First-principles data

trigonal SnPb5Te6 (P-31m, no. 162); DFT-r2SCAN; ρ 7.583 g cm⁻³; mean nearest-neighbour distance 3.258 Å; a-axis lattice constant 7.832 Å; cell length c 7.916 Å; average distance between Pb and its 6 nearest neighbours 3.283 Å; average distance between Sn and its 6 nearest neighbours 3.239 Å
orthorhombic silicon carbide (Imm2, no. 44); DFT-r2SCAN; a-axis lattice constant 3.092 Å; lattice parameter b 9.388 Å; cell length c 4.500 Å; ρ 3.058 g cm⁻³; mean nearest-neighbour distance 1.767 Å; minimum first-shell distance around Si 1.896 Å; vs experiment: SiC (6H, P63mc): density = 3.21 g/cm³ (calculated from cell, X-ray)
tetragonal Li2ZnSiSe4 (I-4, no. 82); DFT-HSE06; lowest Γ-point phonon frequency excluding acoustic modes (imaginary reported as negative) 70.89 cm-1
LuCoH6 (R-3m); DFT-r2SCAN; a-axis lattice constant 4.200 Å; cell length c 10.95 Å; ρ 7.145 g cm⁻³; mean nearest-neighbour distance 1.600 Å; minimum first-shell distance around Lu 2.322 Å; d_max from Lu to its first coordination shell 2.322 Å
cubic Ba2CrSbO6 (Fm-3m, no. 225), +1.5% biaxial strain in (111), no Poisson relaxation; DFT-r2SCAN; largest local spin magnetic moment μ_spin 2.607 μ_B; total energy per atom referenced to zero strain 7.134 meV/atom; average of the two in-plane principal stresses (tension taken as positive) 5.599 GPa
BaSrZnTeO6 (Cm); HISS; computed bandgap 3.97 eV
rhombohedral TaNbCo3Ag (R3m, no. 160); DFT-PBEsol; mean density of states in a window of roughly ±0.2 eV centred on EF 1.206 states/eV per atom
orthorhombic Sn2Si5C (Cmm2, no. 35); DFT (LDA); volume 19.6 Å3/atom
hexagonal GaAl2N3 (P63mc, no. 186), (0001)-plane biaxial strain: -1%; GLLB-SC; computed bandgap 5.13 eV; vs experiment: GaAl2N3 (alloy, P63mc): band gap = 4.87 eV (film, optical transmittance and reflectance)
rhombohedral Ga3C (R-3m, no. 166); DFT-r2SCAN; mean density of states in a window of roughly ±0.2 eV centred on EF 0.302 states/eV per atom; average vF 8.823 10⁵ m/s; isotropically averaged Drude plasma energy 7.113 eV; ħω_p,ab 7.054 eV; c-axis Drude plasma frequency 7.231 eV; directionally averaged resistivity–mean free path product 10.18 10⁻¹⁶ Ω m²
CsK2I3 (P-3m1); DFT (LDA); volume 43.8 Å3/atom
tetragonal Ag4SnSb (P4/mmm, no. 123), +1.5% biaxial strain in (110), no Poisson relaxation; DFT-r2SCAN; mean nearest-neighbour distance 2.879 Å; minimum first-shell distance around Sn 2.871 Å; d_max from Sn to its first coordination shell 3.074 Å
cubic double perovskite Sr2MnWO6 (Fm-3m, no. 225); DFT-HSE06; volume 13.0 Å3/atom; vs experiment: Sr2MnWO6 (P21/c): volume = 12.92 Å³/atom (diffraction)
trigonal AlBPSb (P3m1, no. 156), +2% biaxial strain in (0001), no Poisson relaxation; PBEsol+SOC; computed lowest direct band-gap energy E_dir 0.746 eV
tetragonal Rb2VF4 (I4/mmm, no. 139), +1% biaxial strain in (001), no Poisson relaxation; DFT-PBEsol; highest zone-center phonon frequency of the computed cell 471.7 cm-1; largest local spin magnetic moment μ_spin 2.327 μ_B; total energy per atom referenced to zero strain 1.329 meV/atom; average of the two in-plane principal stresses (tension taken as positive) 1.236 GPa
monoclinic In2Al2SbAs3 (Cm, no. 8); DFT-PBEsol; B0 59 GPa
monoclinic HfZrS4 (C2/m, no. 12), -4.5% [010] uniaxial strain; rev-vdW-DF2; volume 22.3 Å3/atom
tetragonal Cd4BeSeTe4 (I-4m2, no. 119); DFT (LDA); computed lowest direct band-gap energy E_dir 0.774 eV
cubic Ca6ZrSe8 (Fm-3m, no. 225), (001)-plane biaxial strain: -0.75%; PET-MAD-S 1.6 (machine-learned potential) (remark: without LO-TO splitting); highest-frequency Γ mode without LO–TO splitting 273 cm-1
rock-salt strontium oxide, ε = +1% along [110], all other strain components zero; SG4; total energy per atom referenced to zero strain 0.739 meV/atom; applied uniaxial stress (σ > 0 for tension) 1.617 GPa
monoclinic In2Ga2AlAs4P (Cm, no. 8); DFT-PBEsol; orientationally averaged effective hole mass (harmonic average) 0.085 m0; Voigt–Reuss–Hill shear modulus 35.97 GPa; VRH Young's modulus 91.32 GPa; highest zone-center phonon frequency of the computed cell 348.6 cm-1; mixing energy relative to In2Ga2AlP5 and In2Ga2AlAs5 in the Imm2 structure 7.175 meV/atom; Poisson's ratio (Voigt–Reuss–Hill average) 0.269
hexagonal lanthanum oxide, +1.2% shear, axes [0001] and [11-20]; DFT-PBEsol; computed lowest direct band-gap energy E_dir 3.867 eV; vs experiment: La2O3 (C-form, Ia-3): optical gap = 5.6 eV (film, onset of strong absorption, UV absorption edge)
orthorhombic strontium stannate (Cmcm, no. 63); DFT-r2SCAN (remark: without LO-TO splitting); highest-frequency Γ mode without LO–TO splitting 679 cm-1
Heusler TiCu2Al, (110)-plane biaxial strain: +2%; r2SCAN-L; computed bandgap 0.00 eV